Simulation summary

Al1 Co1 Lu1 in R-3m, #166
functional: r2SCAN
largest atom-resolved magnetic moment: 1.63 μB
magnetic polarization J: 0.00 T
absolute value of the spin polarization at EF: 0.0 %
magnetic energy difference ΔE = E_other − EFM (lowest-energy other order): -8 meV per magnetic atom

Cr2P2O7 in C2/m
functional: r2SCAN+U
largest atom-resolved magnetic moment: 3.12 μB
magnetic polarization J: 0.00 T
magnetic energy difference ΔE = E_other − EFM (lowest-energy other order): -7 meV per magnetic atom

Br3 Li1 Ni1 in R3c, #161
functional: r2SCAN+U+rVV10
largest atom-resolved magnetic moment: 1.62 μB
magnetic polarization J: 0.00 T
magnetic energy difference ΔE = E_other − EFM (lowest-energy other order): -53 meV per magnetic atom

V(SO4)(OH) in C2/c
functional: PBE
largest atom-resolved magnetic moment: 1.53 μB
magnetic polarization J: 0.26 T
absolute value of the spin polarization at EF: 100 %
magnetic energy difference ΔE = E_other − EFM (lowest-energy other order): 14 meV per magnetic atom

Cs1 H4 Mn1 O4 in P-1, #2
functional: r2SCAN+rVV10
largest atom-resolved magnetic moment: 3.30 μB
magnetic polarization J: 0.00 T
magnetic energy difference ΔE = E_other − EFM (lowest-energy other order): -6.6 meV per magnetic atom

Ba2 Cu1 La1 O7 Zr1 in I4mm, #107
functional: r2SCAN
largest atom-resolved magnetic moment: 0.71 μB
magnetic polarization J: 0.00 T
magnetic energy difference ΔE = E_other − EFM (lowest-energy other order): -112 meV per magnetic atom

Ba2TiTaO6 in Fm-3m
functional: r2SCAN
remark: the magnetic order is undecided
largest atom-resolved magnetic moment: 0.40 μB
magnetic polarization J: 0.07 T
absolute value of the spin polarization at EF: 26 %
magnetic energy difference ΔE = E_other − EFM (lowest-energy other order): 1 meV per magnetic atom

Al3 Fe3 Lu2 Y1 in R-3m, #166
functional: r2SCAN
largest atom-resolved magnetic moment: 2.55 μB
magnetic polarization J: 0.00 T
absolute value of the spin polarization at EF: 0.0 %
magnetic energy difference ΔE = E_other − EFM (lowest-energy other order): -28 meV per magnetic atom

Sr2U2O7 in Pm
functional: r2SCAN+U
largest atom-resolved magnetic moment: 0.85 μB
magnetic polarization J: 0.00 T
magnetic energy difference ΔE = E_other − EFM (lowest-energy other order): -1 meV per magnetic atom

manganese dioxide (MnO2) in C2/m, #12
functional: r2SCAN+U
largest atom-resolved magnetic moment: 2.70 μB
magnetic polarization J: 0.19 T
magnetic energy difference ΔE = E_other − EFM (lowest-energy other order): -16 meV per magnetic atom
observed: MnO2 (rutile, P42/mnm): ordered moment = 2.34 μB (for Mn, neutron scattering)

Ba2 Co4 O7 in Imm2, #44
functional: r2SCAN+U
largest atom-resolved magnetic moment: 2.73 μB
magnetic polarization J: 0.00 T
magnetic energy difference ΔE = E_other − EFM (lowest-energy other order): -80 meV per magnetic atom

LiMgFeF6 in P312
functional: r2SCAN+U
largest atom-resolved magnetic moment: 4.13 μB
magnetic polarization J: 0.00 T
magnetic energy difference ΔE = E_other − EFM (lowest-energy other order): -2 meV per magnetic atom

Co4 Fe2 P4 Zr1 in Amm2, #38
functional: r2SCAN
largest atom-resolved magnetic moment: 1.09 μB
magnetic polarization J: 0.34 T
absolute value of the spin polarization at EF: 9 %
magnetic energy difference ΔE = E_other − EFM (lowest-energy other order): 54 meV per magnetic atom

Al1 Ir2 Mn1 in Pm-3m, #221
functional: r2SCAN
largest atom-resolved magnetic moment: 3.90 μB
magnetic polarization J: 0.00 T
absolute value of the spin polarization at EF: 0.0 %
magnetic energy difference ΔE = E_other − EFM (lowest-energy other order): -59 meV per magnetic atom

Ba3Fe2O8 in C2/m
functional: r2SCAN+U
largest atom-resolved magnetic moment: 2.35 μB
magnetic polarization J: 0.00 T
magnetic energy difference ΔE = E_other − EFM (lowest-energy other order): -3 meV per magnetic atom

Mn1 O6 Sc2 V1 in R3, #146
functional: r2SCAN
largest atom-resolved magnetic moment: 4.01 μB